First-principles data

triclinic Cd8 Ga7 P8 S8 Sb1 (P1) was studied in r2SCANh, where its calculated band-gap energy equals 1.39 eV.
orthorhombic Hg1 Mg2 S3 (Fdd2) was studied in r2SCAN meta-GGA, where its calculated band-gap energy equals 2.20 eV.
tetragonal Ga2 Pd5 Y1 (I4/mmm) was studied in r2SCAN meta-GGA, where its calculated band-gap energy equals 0.00 eV.
Within HSE06 hybrid DFT, orthorhombic Ba1 K1 P1 S4 (Pnma) is found to have a calculated band-gap energy of 3.45 eV.
Within DD-r2SCANH with spin-orbit coupling, orthorhombic ordered Zr0.5Ti0.5O2 (P21212) is found to have a calculated band-gap energy of 4.73 eV. Measurements on Zr0.5Ti0.5O2 (alloy, Pbcn) find a band gap of 3.65 eV (diffuse reflectance at room temperature).
BiScO3 (R3c) was studied in HSE06 hybrid DFT, where its calculated band-gap energy equals 4.46 eV.
rhombohedral Hf3 La1 N4 (R-3m) was studied in r2SCAN meta-GGA, where its calculated band-gap energy equals 0.00 eV.
Within HSE06 hybrid DFT, thiogallate-type CdAl2Se4 is found to have a calculated band-gap energy of 3.08 eV. In the lab, it shows an optical gap of 2.95 eV (assuming a direct transition, at room temperature, by optical transmittance and reflectance, on a single crystal).